Simulation summary

crystal, space group, system, method, remark, result, experiment
Cd4S3Se, P-4m2, "neutral Cd-site vacancy (next to 2 S and 2 Se), relative to the pure elements, supercell of 32 atoms", r2SCAN+D4, -, formation energy 4.2 eV, -
K2BaCd2Te4, C2/m, "(010) surface, 6.9 Å film", HSE06, -, ionization energy 3.5 eV, -
Nb4Mn4Ni4Al3Ga, P-43m, -, PBEsol, -, density of states within about 0.4 eV of the Fermi level 0.844 states/eV per atom; energy of mixing from NbMnNiAl and NbMnNiGa in the F-43m structure -0.068 meV/atom, -
(001)-oriented ScGa2AlO6 surface, C2/c, film 5.2 angstroms in thickness, r2SCAN, -, electron affinity 4.0 eV, -
(110)-oriented Ta5W4Pd surface, P4/mmm, film 9.1 angstroms in thickness, SG4, -, density of states within about 0.2 eV of the Fermi level 0.776 states/eV per atom, -
InGa2N3, Pmn21, "Pb substituting for In, 1 in 4", RS-DDH, "doubtful: the cells may be in different spin or electronic states, so their differences needn't come from the stated change", calculated widest gap near the Fermi level 0.324 eV, -
AgCuAl2Te4, I-42m, -, HSE06, -, calculated band gap 1.5 eV, -
Bi2In2Te5S, Pm, -, HSE06+D3(BJ), doubtful, energy of mixing from BiInS3 and BiInTe3 in the R3m structure 11.45 meV/atom, -
Ti3Ga5, Pmmm, "W at the Ti position (next to 8 Ga and 4 Ti), 1 out of 12", PBEsol, -, density of states within about 0.4 eV of the Fermi level 0.472 states/eV per atom, -
Sc4Sb2AsTe, P2/m, "W at the Sc position (next to 2 As, 3 Sb and 1 Te), 1 out of 16", PBEsol, -, density of states within about 0.4 eV of the Fermi level 0.371 states/eV per atom, -
Sr2Ca4SeTe5, C2/m, -, HSE06, -, calculated band gap 2.4 eV, -
NbMoAlC, P63mc, "Ti substituting for Mo, 1 in 8", r2SCAN+rVV10, -, substitution energy -1.6 eV, -
BaRu2O6, Pbam, -, r2SCAN, -, formation energy -1.5 eV per atom, -
Cr4AuGeC2, P-6m2, "Co at the Cr position (site 2 of 2), 1 out of 16", r2SCAN, "doubtful: the cells may be in different spin or electronic states, so their differences needn't come from the stated change", density of states within about 0.4 eV of the Fermi level 0.705 states/eV per atom; net spin moment of the cell 23.98 μB, -
(010)-oriented Co6GaAl5 surface, Cmmm, film 12.0 angstroms in thickness, r2SCAN, -, surface energy 2.4 J/m², -
(10-11)-oriented Pt4Ag surface, R-3m, film 4.8 angstroms in thickness, BEEF-vdW, -, work function 5.7 eV, -
(110)-oriented Sc3Ni2Ga surface, P4/mmm, film 11.2 angstroms in thickness, HSE06, -, work function 3.6 eV, -
MgCe2Cu2, P4/mbm, "Ca at the Mg position, 1 out of 6", PBEsol+SOC, doubtful, net spin moment of the cell 1.829 μB, -
CrRu5Al4, P4/mmm, -, v2-sregTM, -, magnetic moment 0.1 μB per atom, -
(0001)-oriented Ti2VMo2 surface, R-3m, film 9.0 angstroms in thickness, HSE06, -, work function 3.4 eV, -
(010)-oriented Sr2HfPbO6 surface, P2_1/c, film 8.8 angstroms in thickness, HSE06, -, calculated smallest direct gap 3.247 eV, -
Pt4Cu3, I4/mmm, -, PBEsol, -, volume 13 Å³ per atom, -
B-V2O5, C2/c, -, HSE06, -, lattice constant a 11.77 Å; lattice constant b 4.642 Å; lattice constant c 5.388 Å, "a = 11.964, b = 4.699, c = 5.325 Å (powder, on the paper's own axes)"
(100)-oriented MoPd2 surface, Cmcm, film 8.2 angstroms in thickness, r2SCAN, -, work function 5.0 eV, -